DFT results

Hg2Zn4S5Se (R3m), -1% biaxial strain in the (0001) plane by LDA → calculated smallest direct gap 0.406 eV
LiF (P63/mmc) by HSE06 → calculated smallest direct gap 9.918 eV [experiment: LiF (NaCl structure, Fm-3m): band gap 13.6 eV]
Ca3SSe2 (P-3m1), keeping the Sr3SSe2 lattice by LDA → calculated smallest direct gap 2.362 eV
LiNb3O8 (Cm), at 2 GPa by HSE06 → calculated smallest direct gap 3.933 eV [experiment: LiNb3O8 (P21/c) at ambient pressure: band gap 3.89 eV (powder, optical absorption edge)]
ClGaO (P21/m) by HSE06+D3 (remark: doubtful: it relaxed to a cell whose proportions differ from the given one's by over 8%) → calculated smallest direct gap 3.948 eV
KAgC2 (P4/mmm), -0.75% biaxial strain in the (110) plane by HISS → calculated smallest direct gap 3.969 eV, energy relative to the unstrained cell 1.405 meV/atom, mean in-plane stress, positive in tension -1.256 GPa
Rb2SnBr6 (I4/m) by evGW0@r²SCAN → calculated smallest direct gap 3.897 eV
Ge3Si5C8 (P3m1) by HSE06 → calculated smallest direct gap 3.795 eV
LiNbO3-type O3SnZn, uniaxially strained by +2.25% along [0001], zero transverse strain by DD-r²SCANH → calculated smallest direct gap 3.881 eV [experiment: unstrained O3SnZn (R3c): band gap 3.4 eV]
MgBi2O6 (P42/mnm) by optB88-vdW (remark: doubtful: the k-points may have missed a band edge, or a crossing of bands) → calculated smallest direct gap 0.517 eV [experiment: band gap 1.61 eV (trirutile)]
BeTe2Zn (P-4m2), uniaxial [001] strain of +1.5% by WC → calculated smallest direct gap 2.005 eV
glaserite-type K3O8V2Y by HSE06 → calculated smallest direct gap 5.211 eV